Computed values

Compound & Symmetry & System & Theory & Computed band gap [eV] & experimental value \\
\hline
Zr$_{3}$CoNi$_{2}$Ga$_{3}$ & No. 189 & fixed Zr$_{3}$CoNi$_{2}$Al$_{3}$ cell & HSE & 0.0 & - \\
BaSrHf3S8 & Cm & - & r²SCAN & 2.0 & - \\
LiAlS$_{2}$ & No. 122 & - & GW (G0W0 from r2SCAN) & 5.4 & - \\
half-Heusler TiCoSb & - & under biaxial strain of +2.4% in the (001) plane & PBE0 & 2.0 & - \\
SrAgGe$_{3}$ & No. 42 & - & TM & 0.0 & - \\
Pt$_{3}$Si & No. 221 & - & HSE & 0.0 & - \\
KIBr & No. 12 & - & B1WC & 3.2 & - \\
BaAl$_{2}$Ge$_{2}$ & No. 139 & - & HSE & 0.0 & - \\
2H-CuAlO$_{2}$ & - & under biaxial strain of +0.8% in the (10-10) plane & HSE & 3.4 & - \\
InAl3N4 & P3m1 & +2.4% biaxial strain in the (0001) plane & HSEsol & 2.7 & - \\
SrCa2Cd & P4mm & - & HSEsol & 0.0 & - \\
MgZn2Se2Te & Cmc21 & - & PBEsol0 & 2.6 & - \\
tetragonal Cu$_{2}$HgI$_{4}$ & - & +1.5% [001] uniaxial strain & GGA-PBEsol & 0.6 & Cu2HgI4 (I-42m): band gap 1.96 eV (film, optical measurement) \\
ordered Ge$_{0.625}$Sn$_{0.375}$ & No. 160 & - & HSE & 0.0 & - \\
ordered Ga$_{0.2}$Al$_{0.8}$N & No. 71 & external pressure of 6 GPa & SCAN & 3.9 & - \\
Sr$_{2}$AlNbO$_{6}$ & No. 225 & under biaxial strain of +2% in the (001) plane & GGA-PBEsol & 2.9 & - \\
SrCaAgP & F-43m & - & r2SCAN0 & 0.9 & - \\
Pb$_{2}$TiSe$_{2}$S$_{2}$ & No. 42 & fixed Cd$_{2}$TiSe$_{2}$S$_{2}$ cell & rVV10 & 0.0 & - \\
HfTi$_{2}$GeC$_{4}$ & No. 156 & fixed HfTi$_{2}$SiC$_{4}$ cell & HISS+SOC & 1.7 & - \\
GeAs$_{4}$STe$_{6}$ & No. 164 & - & HSE & 0.5 & - \\
CdGaAlSSe3 & P1 & - & r²SCAN & 2.5 & - \\
ordered PbBrI$_{0.5}$Cl$_{0.5}$ & No. 6 & - & HSE & 3.2 & - \\
Cu$_{2}$SnS$_{3}$ & No. 36 & - & GGA-PBEsol & 0.0 & - \\
YTlSe$_{2}$ & No. 194 & - & HSE & 1.8 & - \\